Simulation summary

compound	symmetry	case	measured	functional	remark	result
Cl2 adsorbed on the clean Rh(111) surface	-	coverage 1.01 per nm², reacted: split into 2 × Cl (on Rh), 1 Cl-Cl bond opened	-	rev-vdW-DF2	-	shortest Cl(adsorbate)-Rh(surface) bond length 2.42 angstrom
gaseous HfCpF	-	name: (cyclopentadienyl)fluorohafnium	-	PBE0-D3(BJ)//ωB97X-D3(BJ)	-	singlet–triplet electronic energy gap (ET − ES) 0.04 eV
bare Ag(111)	-	ordered monolayer of the thiol C10H5F17S (R-SH → RS* + ½ H2, R = 1H,1H,2H,2H-perfluorodecyl), 3.47 molecules per nm², 1 per cell	-	rev-vdW-DF2	without the metal adatoms that real thiolates bind	number of gauche defects in the tails 0 per cell; mean number of surface anchoring bonds 3 per molecule; mean bond length between adsorbate S and surface Ag 2.68 angstrom
amorphous HfO2 surface at a coverage of 6.7 OH per nm²	-	C atom (bonded to 3 H and Si; one of 3 alike) of intact adsorbed SiMe3Cl, coverage = 0.84/nm2	-	HSE06 ΔSCF on r2SCAN+rVV10 geometries	not checked against measurements; one small patch, and a learned potential made the glass	C 1s photoelectron line shift in binding energy, with C coordinated to 3 H and one Si in TMCS vapor set to zero -0.92 eV
SiCl2CH2CHCH2(ads) → SiClCH2CHCH2(ads) + Cl(ads) on Ni-terminated δ-Ni2Si(100) (axes b < a < c)	-	-	-	optB88-vdW//rev-vdW-DF2	not checked against measurements	reaction energy relative to isolated adsorbed species, without coadsorbate interactions 0.12 eV
amorphous indium gallium oxide with an atomic In:Ga ratio of 1:1	-	O atom (bonded to 2 In and 1 Ga; 3.21 Å from the defect) at an O vacancy (charge 0; the missing O was bonded to 1 In and 2 Ga; nearest metals Ga at 1.4 Å, Ga at 1.6 Å, In at 2.6 Å, In at 3.8 Å and In at 3.9 Å)	-	HSE06 on r2SCAN geometries	such values missed their lab check; a learned potential made the glass	¹⁷O C_Q 5.69 MHz
the gas-phase dissociative ionization e⁻ + Pd(acac) → Pd + acac⁺ (rearranged) + 2 e⁻	-	acac: acetylacetonato	-	ωB97M-V//ωB97X-D3(BJ)	not checked against measurements	thermodynamic threshold energy at 0 K 10.67 eV
dissociative electron capture by gaseous ClO3 to give ClO2⁻ and atomic oxygen	-	-	-	r2SCAN-D4//ωB97X-D3(BJ)	not checked against measurements	thermodynamic threshold energy at 0 K 0.01 eV
neutral La atom interacting with a neutral Au atom in vacuum	-	lowest state identified, spin-unrestricted SCF	-	scalar-relativistic r2SCAN	-	Nα − Nβ at R = 0.4 Å 2; Nα − Nβ at R = 0.45 Å 2; Nα − Nβ at R = 0.5 Å 2; Nα − Nβ at R = 0.6 Å 2; Nα − Nβ at R = 0.7 Å 2; Nα − Nβ at R = 0.8 Å 2
Σ75 (3 -4 0)/(2 -11 10) asymmetric GB (52.2°) of CsCl-type RhAl with Al occupying Rh sites	-	energetically preferred among the arrangements tried, N_antisite/A = 6.01 nm⁻²	-	DFT (r2SCAN)	not checked against measurements	avg. segregation energy per anti-site atom (ref. substitutional site in bulk RhAl, negative = attractive) -1.86 eV
beta-Si3N4	-	complex of O on the N site and P on the Si site (ON–PSi), charge -1, spin 1/2, on the N site with 3 Si at a mean 1.73 Å, about C1 symmetry, nucleus: N with 2 Si at 1.64 to 1.65 Å, 2.45 Å from the atom with the most spin	-	DD-PBE0 on HSE06 geometries	this charge is never the stable one	¹⁴N Fermi contact hyperfine constant 35.4 MHz; ¹⁴N anisotropic hyperfine constant b (A∥ = a + 2b) 4.54 MHz; e²Qq/h (¹⁴N) -1.34 MHz; net unpaired spin inside the atomic Voronoi polyhedron 0.103 electrons
Ge(100)-2×1 saturated with one OH and one H per dimer (OH groups aligned on one side of the row)	-	band of the antisymmetric deformation of CH3 bonded to N (12 modes per cell) at the reacting site after the step O-H* + Hf(NMe2)4 → O-Hf(NMe2)3* + HNMe2, supercell cross-section 1.3 nm²	-	rev-vdW-DF2	the product may have lower forms	harmonic band position averaged over modes with intensities as weights 1436 cm-1
gas-phase dissociation MoO2Cl(NEtMe)⁻ → MoO2(NEtMe) + Cl⁻	-	-	-	ωB97M-V//ωB97X-D3(BJ)	not checked against measurements	energy change on dissociation at 0 K 2.45 eV
SiPh(OMe)3 adsorbed on Si(100)-(2×1), with one H on each dimer atom	-	coverage 0.42 per nm², intact	-	ωB97M-V//r2SCAN+rVV10	not checked against measurements	E_slab+ads − E_slab − E_ads,free -0.64 eV
In6 cluster on freestanding monolayer MoS2 with one in 16 top S atoms missing	-	most favorable adsorption geometry found, cluster unreacted with the surface	-	DFT (PBEsol)	the same calculation in r2SCAN+rVV10 missed its lab check; each separated part has a vacancy of its own; a larger cell may hold a lower, longer shape; the flat form isn't level	island binding energy per atom with respect to well-separated adatoms (> 0 if bound) -0.25 eV; single-atom removal energy, referenced to an isolated adatom on the surface -0.37 eV; fragmentation energy, N → 4 + 2 atoms, both fragments adsorbed -0.73 eV; fragmentation energy, N → 3 + 3 atoms, both fragments adsorbed -0.68 eV
L12 TiPd3	-	-	a = 3.82 Å (diffraction)	DFT (PBEsol)	-	cell length a 3.867 angstrom
product complex of the gas-phase abstraction Ru(CH2CHCHCH2)(PhEt) + OH → Ru(cyclo[C(CHCH3)CHCHCHCHCH])(CH2CHCHCH2) + H2O	-	doublet; PhEt: ethylbenzene	-	PBE0-D3(BJ)//ωB97X-D3(BJ)	not checked against measurements	relative enthalpy ΔH at 298 K (isolated reactants taken as zero) -139.7 kJ mol⁻¹
HfZrO4	Pc	Mg on Hf's site next to a vacancy of O, polar orthorhombic phase, Hf and Zr in alternate (001) planes, charge 0, on the O site with 2 Hf at 2.04 to 2.13 Å and 1 Zr at 2.17 Å, atom: O with 2 Zr at 2.09 to 2.22 Å, 1 Mg at 2.12 Å and 1 Hf at 2.15 Å, 2.1 Å from the defect	-	DFT (r2SCAN)	-	net Bader charge on O in the ground state -1.38 e; change in O Bader charge relative to the perfect crystal -0.04 e
amorphous SiO2 with 4.1 OH per nm², carrying the product of O-H* + Ru(C6H6)(chd) → O-Ru(C6H6)(chd·H)*	-	reaction Ru(C6H6)(chd·H)* + H2 → RuH(C6H6)* + chd·H2, 1.45 nm² cell, gas at 10 Pa	-	transition-state theory on optB88-vdW//r2SCAN+rVV10	not checked against measurements; a lower path may exist; one patch of a glass that a learned potential made; the precursor's own reaction is doubtful; the reference surface relaxed to a lower form; the slab has a lower form	log k (base 10, k in s⁻¹) for the surface reaction from the adsorbed state at 250 °C 1.7
amorphous InGaZnO4 surface at a coverage of 6.9 OH per nm²	-	C atom (bonded to 2 O, and to O of the surface) of intact adsorbed CO2, coverage = 0.86/nm2	-	HSE06 ΔSCF on r2SCAN+rVV10 geometries	its lab check passed, but had no case like this; one small patch, and a learned potential made the glass; the surface is metastable, as it has a lower form; at best metastable, as a reacted form is lower; a bond of the surface opens	C 1s core ionization energy (relative to the vacuum level of the surface with no adsorbate, calibrated using one experimental peak) 294.55 eV
YCo2Si2 (yttrium cobalt silicide)	I4/mmm	(101) surface orientation, [010] transport direction, no grain boundaries, purely diffuse surface scattering	-	r2SCAN + a Boltzmann size-effect model	not checked against measurements; its bulk resistivity comes from a calculation that missed its lab check	thin-film resistivity at 295 K and 5 nm thickness 34.9 μΩ-cm; thin-film resistivity at 295 K and 10 nm thickness 26.0 μΩ-cm; thin-film resistivity at 295 K and 20 nm thickness 21.1 μΩ-cm
β-Ga2O3	C2/m	C interstitial (C_i), overall spin moment 0 μB when the defect charge is +2, 1 μB when it is +1	-	DFT (r2SCAN)	one charge is never the lowest (negative U); the host also self-traps holes; such barriers missed their lab check, and real ones can be far lower	ΔEb for hole capture, q = +1 (classical, from potential energy curves along the configuration coordinate) 0.40 eV
Si(001)-(2×1):Cl surface with SB steps of the rebonded type, bare only at the reaction site	-	reaction Cl* + H* → HCl(g) (recombinative desorption) at two neighbouring rebonded atoms at a step's foot (Si-Cl and Ge-H), periodic surface cell, 4.73 nm²	-	rev-vdW-DF2//r2SCAN+rVV10	r2SCAN+rVV10 missed its lab check on barriers; the saddle may be that of another motion	forward activation energy 2.07 eV; Eb,rev referenced to the adsorbed products 0.08 eV; overall reaction barrier, maximum energy rise from any state to a subsequent state, including product desorption 2.69 eV
amorphous indium gallium zinc oxide with an atomic ratio of In:Ga:Zn = 4:1:1	-	In atom (bonded to 6 O; 2.46 Å from the defect) at interstitial H (charge -1; as a hydroxyl; nearest metals In at 2.3 Å, Zn at 2.4 Å, In at 2.5 Å, Zn at 2.5 Å and In at 2.7 Å)	-	DFT (r2SCAN)	such values missed their lab check, which had only other elements; a learned potential made the glass; it may ionize in a larger cell; metals trap two of the electrons, and in HSE06 such forms are almost never as stable as charge +1	¹¹⁵In NQCC (C_Q) 262 MHz; electric-field-gradient (EFG) asymmetry η 0.45